Calculated properties

* Ba2ZrTiO6 (Fm-3m): PBE+U cell volume per atom 14 A^3/atom
* barium iodide BaI₂ (#164): PBE+D3(BJ) cell volume per atom 50 A^3/atom; vs experiment: BaI2 (Pnma): volume 42.18 Å³/atom (diffraction)